Computed values

* Ba2Zn in I4/mcm, no. 140, (101) facet, 5.5 Å slab: r2SCAN mean nearest-neighbour distance 3.104 angstrom, slab thickness d between the centres of the outermost atoms 3.765 angstrom, min. internuclear distance 2.712 angstrom
* VSn3S3Se5 in Pm, no. 6: rVV10 E_form -0.43 eV atom⁻¹
* Ni3Fe in P4/nmm, no. 129, (100) facet, 3.7 Å slab: r2SCAN vacuum work function 4.13 eV
* tellurium (Te) in C2, no. 5: rVV10 modulus of rigidity (Hill average) 16.22 GPa, Young's modulus (Voigt–Reuss–Hill average) 40.79 GPa, ν_VRH 0.258, aggregate compressional wave velocity V_P 2.886 km s⁻¹, aggregate shear-wave velocity V_S 1.650 km s⁻¹, Debye temperature Θ_D from the average sound velocity 166.0 K [lab value: Te (P3121): shear modulus = 16.7 GPa (polycrystal, 298 K), Young's modulus = 41.4 GPa, Debye temperature = 152 K (calorimetric, limit T to 0 K); Te (P3221): transverse speed of sound = 1.41 km/s (polycrystal, 98% dense, ultrasonic pulse-echo); Te (hexagonal, P3121): Poisson's ratio = 0.33, longitudinal speed of sound = 2610 m/s, or 2.61 km/s (293 K)]
* Y2Pt2Bi in P4/mbm, (100) surface, 15.8 Å film: AM05 vacuum work function 2.93 eV
* ordered Sr0.375Ca0.625 in Cmmm, no. 65: LDA (remark: doubtful: it includes the strain energy of another functional's geometry) E_form 0.05 eV atom⁻¹
* Zr2SOH2Br2 in Pm, no. 6: rMS-RPBEl (remark: doubtful: it includes the strain energy of another functional's geometry) alloy formation enthalpy from the R3m parent compounds ZrSHBr and ZrOHBr -7.186 meV per atom
* Co3Al in P-6m2, no. 187, (11-20) facet, 5.1 Å slab: PBEsol net magnetic moment μ 1.08 μ_B/atom
* ordered In0.6Ga0.4P0.4As0.6 in Cm, no. 8, phosphorus-site germanium (next to 2 Ga and 2 In), substitution level 1/6: r2SCAN energy of substitution 1.43 eV
* Sr2AlBiO6 in P21/c, no. 14, neutral missing bismuth atom, 40-atom supercell: PBEsol (remark: doubtful: two programs disagree under PBEsol) net μ_spin per cell 5 μ_B
* CuGaAl in P4/nmm, no. 129: HSE06 calculated E_gap 0.00 eV
* Al2Ga4SeS5 in Cm: PBEsol+D3(BJ) (remark: doubtful: it includes the strain energy of another functional's geometry) E_form -0.73 eV atom⁻¹
* Y3RuGa3Ge2 in P-62m, no. 189: PET-OMAD-S (machine-learned potential) (remark: without LO-TO splitting) highest optical phonon frequency at Γ 215 cm^-1
* AuPd2InSn2 in P-3m1, (10-10) surface, 11.9 Å film: r2SCAN mean nearest-neighbour distance 2.724 angstrom, slab thickness d between the centres of the outermost atoms 9.946 angstrom, min. internuclear distance 2.619 angstrom
* HfZr2NbS8 in C2/m, sheet, 1 layer: LDA calculated E_gap 0.00 eV
* rubidium uranate (Rb2UO4) in I4/mmm, no. 139, (100) facet, 6.5 Å slab: r2SCAN electron affinity (EA) 2.80 eV
* wurtz-stannite AgCd2GaS4, silver-site gold, substitution level 1/4: HSE06 calculated max. energy gap near E_F 2.263 eV, calculated electronic gap between occupied and empty levels 2.263 eV [lab value: undoped AgCd2GaS4 (Pmn21): band gap = 2.15 eV (300 K)]
* MgPbS2 in C2/m, no. 12, (100) facet, 5.6 Å slab: r2SCAN electron affinity (EA) 2.74 eV
* TiRh5Zn2 in I4/mmm, (100) surface, 3.9 Å film: LDA calculated E_gap 0.00 eV
* ordered Mg0.75Hg0.25S in Pmn21, no. 31, magnesium-site bismuth (site 2 of 2), substitution level 1/12: LDA net μ_spin per cell 0.989 μ_B, max. atomic spin moment m_s 0.682 μ_B
* PtPdAg14 in Amm2, neutral Ag vacancy (site 5 of 7), 32-atom cell: r2SCAN mean radial shift ⟨Δr⟩ of the defect's first neighbours (negative if inward) -0.032 angstrom, maximum atomic displacement in the host lattice 0.079 angstrom
* BaNbRhAs2 in I-4m2, no. 119, (100) facet, 8.2 Å slab: PBEsol surface formation energy 1.22 J/m^2
* Ba2ZnGa4Ge3 in P-4m2, no. 115, neutral missing barium atom, 30-atom supercell: PBEsol density of states within about 0.4 eV of the Fermi energy 0.328 states/eV per atom
* Hf2TiWNi2Si6 in Cm: r2SCAN average distance from Ti to its 10 nearest neighbors 2.606 angstrom, average distance from W to its 10 nearest neighbors 2.597 angstrom